Calculated properties

At the HSE06 level, TaVN (space group P31m) shows a calculated VBM–CBM gap of 0.00 eV.
At the HSE06 level, SnGe3S4 (space group Pm) shows a calculated VBM–CBM gap of 1.51 eV. As measured, Ge0.75Sn0.25S (Pnma) has a band gap of 1.4 eV (nanostructure, diffuse reflectance).